W-Ti compound W3Ti2 (I4/mmm) by SevenNet-0 (machine-learned potential) → formation enthalpy -0.1 eV per atom
L12 ScAl3 (Pm-3m), at 20 GPa by PBEsol (remark: without LO-TO splitting) → maximum zone-center phonon frequency (no LO-TO splitting) 428 cm^-1
InBN2 (P-4m2), +1% (110) biaxial strain by PBEsol → cell length a 2.916 Å, c 4.691 Å, volumetric mass density 6.399 g/cm3, avg. NN distance r_NN 1.780 Å, minimum distance from In to its nearest neighbors 2.117 Å, largest In–ligand distance in the first coordination shell 2.117 Å
AlB2-type YB2 (P6/mmm), -2.4% biaxial strain in the (0001) plane by PBEsol → cell length a 3.195 Å, c 3.870 Å, volumetric mass density 5.363 g/cm3, avg. NN distance r_NN 2.121 Å, minimum distance from Y to its nearest neighbors 2.674 Å, largest Y–ligand distance in the first coordination shell 2.674 Å [measured: unstrained YB2 (AlB2 type, P6/mmm): a = 3.298 Å, density 5.07 g/cm³ (X-ray density)]
columbium carbide (Pm-3m) by r²SCAN → volumetric mass density 6.259 g/cm3, avg. NN distance r_NN 2.185 Å, cell length a 4.371 Å, average C-site bond length (4 nearest neighbors) 2.185 Å [measured: NbC (cubic, Fm-3m): density 7.82 g/cm³ (298 K)]
AlB2-type magnesium diboride, -0.8% (11-20) biaxial strain by PBEsol → resistivity ρ at 300 K 5 μΩ·cm [measured: unstrained MgB2 (P6/mmm): resistivity 9.6 μΩ cm (polycrystal, 300 K)]
ordered Mg0.5Cd0.5S (P-4m2), +2% (001) biaxial strain by PET-OMAD-S (machine-learned potential) → strain energy 2.553 meV per atom, average in-plane normal stress (+ tensile, − compressive) 0.851 GPa
Mo-W compound MoW2 (I4/mmm) by WC → D(E) averaged from about 0.2 eV below to about 0.2 eV above E_F 0.521 states/eV per atom, Fermi velocity averaged over the Fermi surface 7.312 10⁵ m/s